Computed values

1. cubic GaLi2Ni(110) surface [F-43m, cubic], spin-unpolarized: DFT (r2SCAN) WF 3.8 eV
2. monoclinic OZn2Zr4 [C2/m, monoclinic]: DFT (PBEsol) intrinsic resistivity at 300 K 85 μΩ·cm
3. orthorhombic CaSrTl(210) surface [Pnma, orthorhombic]: DFT (r2SCAN) WF 3.1 eV
4. Sn2SiTe6 [C2/c], temperature: 600, bands: hse06, carriers: holes, doping: 19: strained cells' stresses (r²SCAN+rVV10) longitudinal modulus CL as entered in AMSET 29 GPa
5. triclinic Bi4O11Ta2 [P-1, triclinic]: hybrid DFT (HSE06) calculated smallest direct gap 4.08 eV
6. orthorhombic SSb3Sc4 [Cmmm, orthorhombic]: r²SCAN+rVV10 D_calc 5.15 g/cm³, energy above the convex hull of competing phases 60 meV per atom, cohesion energy 4.87 eV per atom, DOS at the Fermi level 0.29 per eV per atom
7. Sc2NiPt [Fm-3m], spin-orbit: if heavy: Eliashberg theory (on r²SCAN's linear response, with PBEsol's spin-orbit correction) coherence length ξ of the defect-free superconductor from r2SCAN, with any correction for spin-orbit interaction 3703 nm, electron–phonon coupling constant times mean square phonon energy (r2SCAN, including any spin–orbit correction) 73 meV²
8. orthorhombic Mg2O4Si(131) surface [Cmc2_1, orthorhombic]: DFT (r2SCAN) surface energy per unit area 0.9 J m-2
9. YAgSi [P-62m], start: PBEsol: G₀W₀@PBEsol PBEsol+G0W0 quasiparticle lifetime of electrons 2 eV above the Fermi level 8.4 fs, electron inelastic mean free path at 2 eV (G0W0 on top of PBEsol) 2.6 nm, PBEsol+G0W0 quasiparticle lifetime of holes 2 eV below the Fermi level 6.0 fs, hole inelastic mean free path at 2 eV (G0W0 on top of PBEsol) 2.3 nm, electron inelastic mean free path at 5 eV (G0W0 on top of PBEsol) 0.6 nm
10. monoclinic I5SbSr4 [C2/m, monoclinic]: r²SCAN+rVV10 bulk modulus 18 GPa
11. Co7Pd6 [R-3m]: DFT (r2SCAN) calculated band-gap energy 0.0 eV
12. Hf2Zn [I4/mmm], (110) surface: r²SCAN+rVV10 surface energy per unit area 2.2 J m-2
13. YSc3O6 [P21/m]: DFT (r2SCAN) volume 12 Å³ per atom
14. orthorhombic Ba2Si3(010) surface [Cmcm, orthorhombic]: DFT (r2SCAN) surface energy per unit area 0.3 J m-2
15. orthorhombic CrS3Sb [Pnma, orthorhombic]: r²SCAN+rVV10 max. atomic moment 2.75 Bohr magnetons, saturation magnetization 0.34 T, FM stabilisation energy against the most favourable competing order 1 meV per magnetic atom; vs experiment: ordered moment 2.37 μB (for Cr, neutron powder diffraction)
16. Sc6GeSe5 [C2/m]: r²SCAN with the coupling to phonons Sommerfeld constant γ from r2SCAN 20.10 mJ/(mol K²)